Computed values

Formula; Symmetry; Case; Functional; Average volume per atom [Å³ per atom]; experiment
hexagonal PtNiAs; P-62m; -; r2SCAN meta-GGA; 14.5; -
tetragonal Be2Ir2La; I4/mmm; -; r2SCAN meta-GGA; 16.0; -
triclinic S3O4Cl4; P1; -; rev-vdW-DF2; 23.2; -
orthorhombic NiMnSi; Pnma; -; DFT (PBE); 12.0; -
tetragonal ZnLa2Sb4; P-4m2; -; DFT (PBE); 29.0; -
Zr2Ni9Pt; P-4m2; -; r2SCAN meta-GGA; 12.5; -
tetragonal CdRh2Sm2; P4/mbm; -; r2SCAN meta-GGA; 21.8; -
orthorhombic Os3ErSi2; Imma; -; DFT (PBE); 16.2; -
tetragonal MgKP; P4/nmm; -; r2SCAN meta-GGA; 24.9; -
Rb2O; P-3m1; -; r2SCAN+rVV10; 28.1; Rb2O (Fm-3m): volume 25.52 Å³/atom (diffraction)
triclinic Au4P2S6; P1; -; optB86b-vdW; 21.7; -
cubic Rb2SiCl6; Fm-3m; -; r2SCAN+rVV10; 25.6; -
tetragonal HgTlLiSe2; P42/mmc; -; r2SCAN+rVV10; 24.9; -
MnCrWO6; P42nm; -; r2SCAN+U; 10.6; -
Li8LaC; C2/m; no spin; r2SCAN meta-GGA; 21.4; -
rhombohedral Eu2NI; R-3m; -; r2SCAN meta-GGA; 24.8; -
tetragonal Rh6Ru4Li5Si5; I4/mmm; -; DFT (PBE); 12.2; -
CsCo2S2; I4/mmm; -; r2SCAN meta-GGA; 20.8; -
Rb2Na4O3; R-3m; -; r2SCAN+rVV10; 18.4; -
orthorhombic Ba3Li4Sb4; Immm; -; DFT (PBE); 29.0; -
orthorhombic ordered VSe0.25S0.75; Cmcm; -; r2SCAN meta-GGA; 16.3; -
W3Ni2N; P4132; -; r2SCAN meta-GGA; 12.1; -
rhombohedral Bi2Mg3; R32; -; DFT (PBE); 30.4; -
orthorhombic IrTe2Br; Pmma; -; r2SCAN+rVV10; 29.5; -
orthorhombic Mn2LiO3; Cmc21; -; r2SCAN meta-GGA; 11.5; -
MgSnN2; Pna21; -; r2SCANh; 13.8; -
rhombohedral NaFeC3N3; R3c; treated as non-magnetic; r2SCAN meta-GGA; 13.6; -
monoclinic Tl9Sm; C2/m; -; r2SCAN meta-GGA; 29.3; -
rhombohedral V4MgO5; R3m; -; r2SCAN+U; 9.9; -
Cs7KPdP; Pm; -; r2SCAN meta-GGA; 87.0; -
cubic Pd3CaO4; Pm-3n; -; DFT (PBE); 12.3; volume 11.86 Å³/atom (diffraction)
monoclinic Tl2SeO4; C2; -; r2SCAN+rVV10; 18.1; Tl2SeO4 (Pnma): volume 18.91 Å³/atom (diffraction)